Compound, Symmetry, System, Theory, Remark, Volume [Å³ per atom], expt.
orthorhombic SiSn, "Imm2, #44", -, GFN1-xTB (tight binding), -, 27.1, -
monoclinic Pb2GeSi5, "Cm, #8", -, LDA, -, 23.4, -
monoclinic MnFePt, "Cm, #8", -, PET-OMat-S (machine-learned potential), doubtful, 14.0, -
trigonal Cd3SiS, "P3m1, #156", -, MACE-MPA-0 (machine-learned potential), doubtful: it relaxed to a cell whose proportions differ from the given one's by over 8%, 22.5, -
monoclinic IrRu7Ge2Si6, "Pm, #6", -, r²SCAN, -, 13.8, -
alpha-quartz SiO2, P3221, -1% biaxial strain in the (0001) plane, PET-OMAD-S+D3(BJ) (machine-learned potential), -, 12.1, unstrained SiO2 (P3221): volume = 13.03 Å³/atom (diffraction)
rhombohedral YSc3O6, "R3, #146", -, MACE-MPA-0 (machine-learned potential), -, 12.6, -
orthorhombic BiSeI, "Pnma, #62", -, PBE+D3(BJ), -, 32.0, "volume = 32.34 Å³/atom (293 K, diffraction)"
rutile NiF2, -, biaxially strained by +1.6% in the (001) plane, PBEsol+U, -, 11.3, unstrained NiF2 (P42/mnm): volume = 11.12 Å³/atom (diffraction)
tetragonal Ba2ZrNbO6, "P4/mmm, #123", initial structure: P4/mmm, MACE-MPA-0 (machine-learned potential), -, 14.9, -
InGa5N6, R3, +1.6% biaxial strain in the (11-20) plane, PET-OMat-S (machine-learned potential), -, 12.7, -
cubic CsGaO2, "Fd-3m, #227", 5 GPa, r²SCAN, -, 17.8, -
HfGe2SiO8, P2/m, -, GGA-PBEsol, -, 9.7, -
CdZnW2O8, P2, -1% biaxial strain in the (001) plane, MACE-MPA-0 (machine-learned potential), -, 12.3, -
monoclinic SnPtS2Se2, "Pm, #6", -, PET-OMat-S+D3(BJ) (machine-learned potential), -, 21.1, -
trigonal Sn4S5Se3, "P3m1, #156", biaxially strained by -4.5% in the (0001) plane, PBE+D3(BJ), -, 22.3, -